First-principles data

Cd2 Mg1 Sn2 Te5 (R-3m) was studied in r²SCAN, where its E_form equals -0.46 eV atom⁻¹.
Experimentally, Fe (Im-3m) has a volume of 11.64 Å³/atom (10 K, diffraction). hcp Fe (P6_3/mmc) (uud state) was studied in r²SCAN (remark: doubtful), where its average volume per atom equals 11.6 Å3/atom.